{"formula": "trigonal In2AlP3", "sg": "P-3m1, No. 164", "case": "-3% (0001) biaxial strain", "xc": "r2SCAN meta-GGA", "cell parameter a [Å]": 3.669, "length of lattice vector c [Å]": 9.533, "D_calc [g/cc]": 5.224, "mean nearest-neighbor separation [Å]": 2.613, "minimum first-shell distance around Al [Å]": 2.534, "maximum first-shell Al–neighbour separation r_max [Å]": 2.534}
{"formula": "AuAl", "sg": "Pnma", "expt.": "AuAl (monoclinic B31, P21/m): density 10.7 g/cm³", "xc": "r2SCAN meta-GGA", "cell parameter a [Å]": 6.176, "cell length b [Å]": 3.547, "length of lattice vector c [Å]": 6.298, "D_calc [g/cc]": 10.78, "mean nearest-neighbor separation [Å]": 2.592}
{"formula": "orthorhombic TaIr5", "sg": "Cmmm, No. 65", "xc": "r2SCAN meta-GGA", "cell parameter a [Å]": 3.884, "cell length b [Å]": 11.64, "length of lattice vector c [Å]": 3.891, "D_calc [g/cc]": 21.56, "mean nearest-neighbor separation [Å]": 2.708, "minimum first-shell distance around Ta [Å]": 2.707}
{"formula": "monoclinic Mo3Ag", "sg": "P2/m, No. 10", "xc": "r2SCAN meta-GGA", "cell parameter a [Å]": 2.657, "cell length b [Å]": 4.487, "length of lattice vector c [Å]": 5.486, "D_calc [g/cc]": 10.27, "mean nearest-neighbor separation [Å]": 2.657, "β (conventional cell) [degrees]": 102.1}
{"formula": "monoclinic Si4GeSn3", "sg": "P2, No. 3", "xc": "r2SCAN meta-GGA", "cell parameter a [Å]": 5.867, "cell length b [Å]": 5.922, "length of lattice vector c [Å]": 5.878, "D_calc [g/cc]": 4.400, "mean nearest-neighbor separation [Å]": 2.488, "β (conventional cell) [degrees]": 90.36}
{"formula": "monoclinic Ca3AlGa2Si2NbO14", "sg": "C2, No. 5", "case": "uniaxial [100] strain of -0.5%", "xc": "r2SCAN meta-GGA", "cell parameter a [Å]": 13.92, "cell length b [Å]": 8.076, "length of lattice vector c [Å]": 4.961, "D_calc [g/cc]": 3.928, "mean nearest-neighbor separation [Å]": 1.806, "minimum first-shell distance around Ga [Å]": 1.830}
{"formula": "tetragonal Sn3Ge2C", "sg": "I-4m2, No. 119", "case": "uniaxial [001] strain of -1%", "xc": "r2SCAN meta-GGA", "cell parameter a [Å]": 4.083, "length of lattice vector c [Å]": 17.26, "D_calc [g/cc]": 5.928, "mean nearest-neighbor separation [Å]": 2.460, "minimum first-shell distance around Sn [Å]": 2.334, "maximum first-shell Sn–neighbour separation r_max [Å]": 2.590}
{"formula": "trigonal Mg2CdZn3O6", "sg": "P3m1, No. 156", "xc": "HSE06 hybrid DFT", "cell parameter a [Å]": 3.052, "length of lattice vector c [Å]": 15.05, "D_calc [g/cc]": 6.195, "mean nearest-neighbor separation [Å]": 2.143}
{"formula": "Ni5AuSn6", "sg": "R-3", "case": "at 4 GPa", "xc": "r2SCAN meta-GGA", "cell parameter a [Å]": 6.888, "length of lattice vector c [Å]": 15.20, "D_calc [g/cc]": 9.597, "mean nearest-neighbor separation [Å]": 2.530, "minimum first-shell distance around Ni [Å]": 2.516, "maximum first-shell Ni–neighbour separation r_max [Å]": 2.710}
{"formula": "cubic cadmium selenide", "sg": "F-43m, No. 216", "case": "-3% (111) biaxial strain", "expt.": "unstrained CdSe (cubic, F-43m): a = 6.05 Å (300 K); unstrained CdSe (zinc blende, F-43m): density 5.66 g/cm³", "xc": "r2SCAN meta-GGA", "cell parameter a [Å]": 6.074, "D_calc [g/cc]": 5.686, "mean nearest-neighbor separation [Å]": 2.629, "minimum first-shell distance around Cd [Å]": 2.629, "maximum first-shell Cd–neighbour separation r_max [Å]": 2.640, "perpendicular strain ε⊥ along the (111) normal [%]": 2.735}
{"formula": "hexagonal Mg5Pd", "sg": "P-62m, No. 189", "xc": "r2SCAN meta-GGA", "cell parameter a [Å]": 5.282, "length of lattice vector c [Å]": 4.826, "D_calc [g/cc]": 3.246, "mean nearest-neighbor separation [Å]": 2.931}
{"formula": "rhombohedral Cd5Zn3Se4Te4", "sg": "R3m, No. 160", "xc": "GGA-PBEsol", "cell parameter a [Å]": 4.320, "length of lattice vector c [Å]": 85.44, "D_calc [g/cc]": 5.715, "mean nearest-neighbor separation [Å]": 2.615}
{"formula": "rhombohedral GaAl6As5Sb2", "sg": "R3m, No. 160", "xc": "r2SCAN meta-GGA", "cell parameter a [Å]": 4.115, "length of lattice vector c [Å]": 70.64, "D_calc [g/cc]": 4.087, "mean nearest-neighbor separation [Å]": 2.485}
{"formula": "tetragonal W3Li2", "sg": "I4/mmm, No. 139", "xc": "r2SCAN meta-GGA", "cell parameter a [Å]": 3.100, "D_calc [g/cc]": 11.82, "mean nearest-neighbor separation [Å]": 2.696, "average distance between W and its 8 nearest neighbours [Å]": 2.725}
{"formula": "PoAl2S4", "sg": "I4/m", "xc": "r2SCAN meta-GGA", "cell parameter a [Å]": 7.573, "length of lattice vector c [Å]": 6.065, "D_calc [g/cc]": 3.735, "mean nearest-neighbor separation [Å]": 2.343, "average distance between Al and its 4 nearest neighbours [Å]": 2.272}
{"formula": "monoclinic CaTiF5", "sg": "C2/c, No. 15", "expt.": "b = 6.614 Å (single crystal, X-ray diffraction, on the paper's own axes)", "xc": "HSE06 hybrid DFT", "cell parameter a [Å]": 9.105, "cell length b [Å]": 6.628, "length of lattice vector c [Å]": 7.711, "D_calc [g/cc]": 2.881, "mean nearest-neighbor separation [Å]": 1.994, "β (conventional cell) [degrees]": 115.0}
{"formula": "orthorhombic WRh", "sg": "Pmma, No. 51", "xc": "r2SCAN meta-GGA", "cell parameter a [Å]": 4.425, "cell length b [Å]": 2.741, "length of lattice vector c [Å]": 4.820, "D_calc [g/cc]": 16.29, "mean nearest-neighbor separation [Å]": 2.705, "minimum first-shell distance around Rh [Å]": 2.705}
{"formula": "trigonal RbCu3SSe", "sg": "P3m1, No. 156", "xc": "HSE06 hybrid DFT", "cell parameter a [Å]": 5.435, "length of lattice vector c [Å]": 6.526, "D_calc [g/cc]": 3.852, "mean nearest-neighbor separation [Å]": 2.420}
{"formula": "trigonal InGa3Te2S2", "sg": "P3m1, No. 156", "case": "at a pressure of 6 GPa", "xc": "r2SCAN+D3(BJ)", "cell parameter a [Å]": 3.763, "length of lattice vector c [Å]": 15.38, "D_calc [g/cc]": 5.665, "mean nearest-neighbor separation [Å]": 2.457, "minimum first-shell distance around S [Å]": 2.364, "maximum first-shell S–neighbour separation r_max [Å]": 2.364}
{"formula": "rhombohedral Fr4ZnP2", "sg": "R-3m, No. 166", "xc": "HSE06 hybrid DFT", "cell parameter a [Å]": 6.301, "length of lattice vector c [Å]": 27.90, "D_calc [g/cc]": 5.294, "mean nearest-neighbor separation [Å]": 3.058}
{"formula": "Na3TeO3F3", "sg": "R3", "xc": "HSE06 hybrid DFT", "cell parameter a [Å]": 5.685, "D_calc [g/cc]": 3.679, "mean nearest-neighbor separation [Å]": 2.041}
{"formula": "orthorhombic SnGe4Si", "sg": "Imm2, No. 44", "xc": "HSE06 hybrid DFT", "cell parameter a [Å]": 4.090, "cell length b [Å]": 4.100, "length of lattice vector c [Å]": 17.38, "D_calc [g/cc]": 4.983, "mean nearest-neighbor separation [Å]": 2.482, "minimum first-shell distance around Sn [Å]": 2.568}
{"formula": "Si3C", "sg": "R3m", "xc": "r2SCAN meta-GGA", "remark": "doubtful: the k-mesh, or the interpolation on it, may be too coarse", "cell parameter a [Å]": 3.405, "length of lattice vector c [Å]": 17.58, "D_calc [g/cc]": 2.717}
{"formula": "trigonal Sn3S2Se4", "sg": "P-3m1, No. 164", "xc": "r2SCAN+D3(BJ)", "cell parameter a [Å]": 3.770, "length of lattice vector c [Å]": 18.40, "D_calc [g/cc]": 5.397, "mean nearest-neighbor separation [Å]": 2.655}
{"formula": "trigonal In2Ga2As3Sb", "sg": "P3m1, No. 156", "case": "at a pressure of 0.5 GPa", "xc": "r2SCAN meta-GGA", "cell parameter a [Å]": 4.215, "length of lattice vector c [Å]": 14.02, "D_calc [g/cc]": 5.509, "mean nearest-neighbor separation [Å]": 2.547, "minimum first-shell distance around In [Å]": 2.607, "maximum first-shell In–neighbour separation r_max [Å]": 2.811}
{"formula": "α-zinc pyrovanadate", "case": "uniaxial [001] strain of -0.5%", "expt.": "Zn2V2O7 (C2/c): a = 7.434, b = 8.325, c = 10.095 Å (powder X-ray diffraction, on the paper's own axes)", "xc": "r2SCAN meta-GGA", "cell parameter a [Å]": 7.470, "cell length b [Å]": 8.281, "length of lattice vector c [Å]": 10.05, "D_calc [g/cc]": 3.958, "mean nearest-neighbor separation [Å]": 1.740, "minimum first-shell distance around Zn [Å]": 1.941}
{"formula": "orthorhombic HfIr2Ga", "sg": "Fmmm, No. 69", "xc": "r2SCAN meta-GGA", "cell parameter a [Å]": 5.922, "cell length b [Å]": 5.923, "length of lattice vector c [Å]": 7.105, "D_calc [g/cc]": 16.86, "mean nearest-neighbor separation [Å]": 2.746, "average distance between Hf and its 12 nearest neighbours [Å]": 2.818}
{"formula": "CsLiSnBr4Cl2", "sg": "C2", "case": "-3% biaxial strain in the (001) plane", "xc": "HSE06 hybrid DFT", "cell parameter a [Å]": 6.616, "cell length b [Å]": 11.64, "length of lattice vector c [Å]": 8.255, "D_calc [g/cc]": 3.394, "mean nearest-neighbor separation [Å]": 2.637, "minimum first-shell distance around Br [Å]": 2.603}
{"formula": "monoclinic Y2H2SeS3", "sg": "Pm, No. 6", "case": "uniaxial [010] strain of +1.5%", "xc": "r2SCAN+D3(BJ)", "cell parameter a [Å]": 5.496, "cell length b [Å]": 4.113, "length of lattice vector c [Å]": 7.831, "D_calc [g/cc]": 3.330, "mean nearest-neighbor separation [Å]": 2.049, "minimum first-shell distance around Se [Å]": 2.750}
{"formula": "AgInTe2", "sg": "I-42d", "expt.": "a = 6.42, c = 12.59 Å (chalcopyrite, 298 K), density 6.08 g/cm³ (chalcopyrite)", "xc": "HSE06 hybrid DFT", "cell parameter a [Å]": 6.533, "length of lattice vector c [Å]": 12.82, "D_calc [g/cc]": 5.799, "mean nearest-neighbor separation [Å]": 2.811, "minimum first-shell distance around Ag [Å]": 2.811, "maximum first-shell Ag–neighbour separation r_max [Å]": 2.811}
{"formula": "cubic MgGa2", "sg": "Fd-3m, No. 227", "xc": "r2SCAN meta-GGA", "cell parameter a [Å]": 7.606, "D_calc [g/cc]": 4.944, "mean nearest-neighbor separation [Å]": 2.844}
{"formula": "ScCu2Si2", "sg": "I4/mmm", "xc": "r2SCAN meta-GGA", "cell parameter a [Å]": 3.801, "length of lattice vector c [Å]": 10.03, "D_calc [g/cc]": 5.232, "mean nearest-neighbor separation [Å]": 2.431}